First-principles data

## GeSi2 (space group P3m1, #156)
HSEsol results
theoretical band gap: 1.05 eV

## PdRuGe2 (space group P2_1, #4), +2.4% biaxial strain in the (001) plane
GGA-PBE results
a-axis lattice constant: 5.009 angstrom
b lattice parameter: 5.062 angstrom
unit-cell parameter c: 4.862 angstrom
volumetric mass density: 9.504 g cm⁻³
average nearest-neighbour interatomic distance: 2.497 angstrom
d_min(Pd–first shell): 2.521 angstrom

## Mo4Co3Ni5Sn4 (space group P-43m)
SevenNet-0 (machine-learned potential) results
remark: without LO-TO splitting
top zone-centre optical mode: 209 cm^-1

## Zn7S4Se3 (space group R3m), +1.6% biaxial strain in the (0001) plane, other dimensions held
MACE-MPA-0 (machine-learned potential) results
strain energy per atom: 5.035 meV per atom
half-trace of the in-plane stress tensor (compression negative): 2.229 GPa

## InGaCdO4 (space group R3m), +4.5% shear strain between [1-100] and [11-20]
GGA-PBE results
harmonic average of the effective mass of holes over crystal directions: 0.900 m_e
strain energy per atom: 3.421 meV per atom
tangential stress: 1.826 GPa

## Cu3Au-type Zn3Ti
GGA-PBEsol results
atomic volume: 14.3 A^3/atom
lab value: volume = 15.20 Å³/atom (diffraction)

## SnHfSr2O6 (space group Fm-3m, #225)
r2SCAN+rVV10 results
theoretical E_g (direct): 4.451 eV

## HfWCr2N4 (space group P3m1, #156)
GGA-PBEsol results
remark: doubtful
a-axis lattice constant: 2.811 angstrom
unit-cell parameter c: 21.85 angstrom
volumetric mass density: 11.60 g cm⁻³
average nearest-neighbour interatomic distance: 2.082 angstrom

## WIr3O8 (space group C2/m), +0.75% biaxial strain in the (100) plane
GGA-PBEsol results
a-axis lattice constant: 9.022 angstrom
b lattice parameter: 6.318 angstrom
unit-cell parameter c: 4.552 angstrom
volumetric mass density: 11.37 g cm⁻³
average nearest-neighbour interatomic distance: 1.962 angstrom
d_min(O–first shell): 1.950 angstrom

## Pd6InBBi (space group P-6, #174)
GGA-PBEsol results
enthalpy of formation: -0.30 eV per atom

## CrLaGe3 (space group P6_3/mmc, #194)
GGA-PBE results
DOS within ~0.2 eV of E_F: 0.390 states/eV per atom
DOS spin polarization near E_F: -46.50 %
largest on-site spin moment: 1.557 μ_B
lab value: ordered moment = 1.25 μB (hexagonal BaNiO3-type, for Cr)

## ZrSiC2 (space group P6_3mc, #186)
GGA-PBE results
theoretical band gap: 0.69 eV

## Pt3Mn (space group P4/mmm, #123)
vdW-DF2 results
remark: not the ground state; doubtful: it includes the strain energy of another functional's geometry
enthalpy of formation: -0.29 eV per atom

## 2H-SnS2 (space group P-3m1, #164), +1% biaxial strain in the (0001) plane
DFT-LDA results
frequency of the lowest Γ-point optical mode (negative values denote imaginary frequencies): 200.6 cm^-1

## ordered Si1.5Ge1.5N4 (space group R3, #146), +3% uniaxial strain along [0001]
MACE-MPA-0 (machine-learned potential) results
strain energy per atom: 10.72 meV per atom
applied uniaxial stress (σ > 0 for tension): 10.48 GPa

## NbTiLaLiO6 (space group F-43m, #216)
SevenNet-0 (machine-learned potential) results
frequency of the lowest Γ-point optical mode (negative values denote imaginary frequencies): -199.6 cm^-1

## Nd3Eu2Ge3C (space group P6_3/mcm, #193)
PBE+U results
atomic volume: 26.1 A^3/atom

## K3SbTe4 (space group R3c, #161)
GGA-PBE results
a-axis lattice constant: 12.36 angstrom
unit-cell parameter c: 14.77 angstrom
volumetric mass density: 3.824 g cm⁻³
average nearest-neighbour interatomic distance: 3.052 angstrom
d_min(Te–first shell): 2.762 angstrom
longest Te bond length in the first coordination shell: 2.772 angstrom

## ordered Hf0.5Ti0.5N (space group P-6m2, #187)
GGA-PBE results
DOS within ~0.2 eV of E_F: 0.261 states/eV per atom

## Mg3P2 (space group Pn-3m)
HSE results
theoretical E_g (direct): 1.862 eV
lab value: Mg3P2 (Ia-3): band gap = 1.6 eV (approximate value)

## W2TeO9 (space group Cm, #8)
DFT-LDA results
electron effective mass: 0.54 m_e

## cubic BaTiO3 (space group Pm-3m), -1% uniaxial strain along [001]
rigid-ion Morse (force field) results
strain energy per atom: 0.546 meV per atom
applied uniaxial stress (σ > 0 for tension): -1.376 GPa

## W4S5Se3 (space group P3m1)
GFN1-xTB (tight binding) results
theoretical E_g (direct): 0.848 eV

## Li2SbBiO6 (space group R3, #146)
MACE-MPA-0 (machine-learned potential) results
frequency of the lowest Γ-point optical mode (negative values denote imaginary frequencies): 103.2 cm^-1

## Al4PAs2Sb (space group Pmm2), +0.8% uniaxial strain along [100]
PBE+D4 results
strain energy per atom: 0.497 meV per atom
applied uniaxial stress (σ > 0 for tension): 0.827 GPa

## InAlNBr (space group R3m)
rev-vdW-DF2 results
DOS within ~0.2 eV of E_F: 0.204 states/eV per atom
mean Fermi velocity ⟨v_F⟩: 5.342 10⁵ m/s

## IrAgCuAl9 (space group P4mm)
GGA-PBE results
atomic volume: 15.6 A^3/atom

## CoFeB2 (space group I-4m2, #119)
PET-OMat-S (machine-learned potential) results
Voigt–Reuss–Hill shear modulus: 146.7 GPa
E_VRH: 372.2 GPa
elastic tensor component C11: 391.9 GPa
elastic tensor component C12: 202.3 GPa
elastic tensor component C13: 182.1 GPa
elastic tensor component C33: 505.1 GPa

## Mg4S3Te (space group Pm), +2.25% uniaxial strain along [010]
PET-MAD-S 1.6 (machine-learned potential) results
strain energy per atom: 1.963 meV per atom
applied uniaxial stress (σ > 0 for tension): 1.093 GPa

## Ti2MgSrO6 (space group Fm-3m, #225)
MACE-MPA-0 (machine-learned potential) results
atomic volume: 11.8 A^3/atom

## ordered PbHf0.5Ti0.5O3 (space group P4/mmm, #123)
GGA-PBE results
remark: doubtful
electron effective mass: 0.84 m_e

## TaSrP2Cl (space group Ima2, #46), +3.6% biaxial strain in the (001) plane
r²SCAN results
remark: doubtful
DOS within ~0.2 eV of E_F: 0.068 states/eV per atom